Computed values

AM05 gives HfWO4 in P4/mmm (remark: without LO-TO splitting) a highest optical phonon frequency at Γ of 640 cm⁻¹.

DFT-PBE predicts that CoNiSn8 in C222 (remark: without LO-TO splitting) has a highest optical phonon frequency at Γ of 185 cm⁻¹.

PET-OMat-S (machine-learned potential) gives Ge3Sn3N8 in Pm (remark: without LO-TO splitting) a highest optical phonon frequency at Γ of 828 cm⁻¹.

MACE-MPA-0 (machine-learned potential) gives SnSi3O8 in R3m (remark: without LO-TO splitting) a highest optical phonon frequency at Γ of 1196 cm⁻¹.

PET-OMat-S (machine-learned potential) predicts that RhNi2Ag in P3m1 (remark: without LO-TO splitting) has a highest optical phonon frequency at Γ of 263 cm⁻¹.

PET-OMAD-S+D3(BJ) (machine-learned potential) predicts that ε-indium monoselenide in P-6m2 (+2% biaxial strain in the (0001) plane, other dimensions held) (remark: without LO-TO splitting) has a highest optical phonon frequency at Γ of 218 cm⁻¹. In experiments on unstrained InSe (P-6m2), the highest zone-centre phonon is 226 cm⁻¹ (Raman scattering).

rigid-ion Morse (force field) gives Zn2SnGeO6 in R3 (remark: without LO-TO splitting) a highest optical phonon frequency at Γ of 842 cm⁻¹.

MACE-MPA-0 (machine-learned potential) predicts that LaTiTaNbO8 in P2 (remark: without LO-TO splitting) has a highest optical phonon frequency at Γ of 710 cm⁻¹.

DFT-PBE predicts that matlockite-type PbFBr (remark: without LO-TO splitting) has a highest optical phonon frequency at Γ of 268 cm⁻¹.

DFT-PBE gives CdZnSeS in Pmm2 (-2% biaxial strain in the (001) plane) (remark: without LO-TO splitting) a highest optical phonon frequency at Γ of 264 cm⁻¹.

SevenNet-0 (machine-learned potential) predicts that Fe2MnNi in R-3m (remark: without LO-TO splitting) has a highest optical phonon frequency at Γ of 303 cm⁻¹.

DFT-PBE gives half-Heusler LaPtBi in F-43m (remark: without LO-TO splitting) a highest optical phonon frequency at Γ of 129 cm⁻¹.

rigid-ion Morse (force field) gives Mg4GeSiO8 in I-4 (remark: without LO-TO splitting) a highest optical phonon frequency at Γ of 888 cm⁻¹.

DFT-PBEsol gives TaNbP2 in Imm2 (+0.5% uniaxial strain along [100]) (remark: doubtful: the k-mesh, or the interpolation on it, may be too coarse; without LO-TO splitting) a highest optical phonon frequency at Γ of 399 cm⁻¹.

PET-MAD-S 1.6 (machine-learned potential) predicts that InBP2 in P3m1 (remark: without LO-TO splitting) has a highest optical phonon frequency at Γ of 708 cm⁻¹.

PET-OMAD-S (machine-learned potential) gives La3Ta2N3O4 in I-4m2 (remark: without LO-TO splitting) a highest optical phonon frequency at Γ of 779 cm⁻¹.